Calculated properties

At the HSE12 level, Hf2ZrWN4 [P3m1] shows a computed energy band gap of 0.00 eV. According to PET-OMAD-S (machine-learned potential), Mo3IrCuAl3 [P3m1] has a lowest optical phonon frequency at Γ (imaginary shown as negative) of 86.05 cm⁻¹. According to HSE06 hybrid DFT, RbFeSe2 [I-4m2] (remark: not the ground state; doubtful: it relaxed to a cell whose proportions differ from the given one's by over 8%) has a lowest optical phonon frequency at Γ (imaginary shown as negative) of 66.13 cm⁻¹. At the HSE06 hybrid DFT level, SnHg4Se2Te3 [Cm] shows an average DOS within approximately ±0.2 eV of the Fermi level of 0.146 states/eV per atom. According to HSE06+D3(BJ), TeS2 [P-3m1] (-3% biaxial strain in the (0001) plane) has a computed Eg (direct) of 0.986 eV. According to DFT (PBEsol), InGaB2Sb4 [Amm2] has a mean atomic volume of 24.1 Å³/atom. At the r2SCAN meta-GGA level, CdZn3Se4 [P-43m] (on the lattice of MgZn3Se4) shows a computed Eg (direct) of 1.668 eV. When CdZn3Se4 (alloy, F-43m) is measured, the band gap is 2.46 eV (film, 15 K, photoluminescence). According to r2SCAN meta-GGA, Ba2Nb2O7 [C2/m] has a computed energy band gap of 4.80 eV. According to WC, zinc-blende MgSe (+3.6% shear strain between [001] and [110]) has a computed energy band gap of 2.38 eV. Experimentally, unstrained MgSe (zincblende, F-43m) has a band gap of 4.0 eV. According to PET-OMat-S (machine-learned potential), RbLiCdS2 [I-4m2] has a lowest optical phonon frequency at Γ (imaginary shown as negative) of 42.82 cm⁻¹. At the MS0 level, Rb2Na2HfTe4 [C222] shows an orientationally averaged effective hole mass (harmonic average) of 0.970 m_0. At the r2SCAN meta-GGA level, Sr2MgSb2 [Cmc21] (-1.6% uniaxial strain along [001]) shows a strain energy Es of 0.750 meV per atom and a σ (uniaxial, tension positive) of -0.430 GPa. According to PET-MAD-S 1.6 (machine-learned potential), Cd4S2SeTe [I-42m] has a mean atomic volume of 28.5 Å³/atom. According to r2SCAN meta-GGA, MoNi2Al [P4/mmm] has a mean atomic volume of 12.3 Å³/atom. According to DFT-LDA, rhombohedral Bi2Te3 [R-3m] (at 6 GPa) has a mean atomic volume of 29.6 Å³/atom. When Bi2Te3 (R-3m) at ambient pressure is measured, the volume is 33.95 Å³/atom (diffraction). At the DFT (PBEsol) level, Na2AuBr [Fm-3m] shows a formation energy from the elements of -0.73 eV/atom. At the MACE-MPA-0 (machine-learned potential) level, KB3S5 [P1] shows a mean atomic volume of 21.6 Å³/atom. According to HLE16, NbV3O10 [P1] has an effective mass of electrons of 1.12 m_0. At the DFT (PBEsol) level, Hf2TaSi6 [C222] shows a ρ(300 K) of 13.4 micro-ohm cm. According to DFT (PBEsol), Ga5Sb3Se3 [Pmm2] (remark: doubtful: the gap is so narrow that the bands may be crossed or inverted) has a computed Eg (direct) of 0.056 eV. According to r2SCAN meta-GGA, CdGeN2 [I-42d] has a lowest optical phonon frequency at Γ (imaginary shown as negative) of 118.5 cm⁻¹. At the r2SCAN+D3(BJ) level, InAlGa2TeSe3 [Cm] (+0.8% biaxial strain in the (100) plane) shows a mean atomic volume of 27.8 Å³/atom. According to r2SCAN meta-GGA, ScHf2N [Cmmm] (on the lattice of ScTi2N) has a ⟨dNN⟩ of 2.153 Å and an average distance from the Hf site to its 2 nearest neighbors of 2.106 Å. At the r2SCAN meta-GGA level, LaAlTe2 [Pm] (-2.4% uniaxial strain along [001]) shows a mean atomic volume of 29.4 Å³/atom.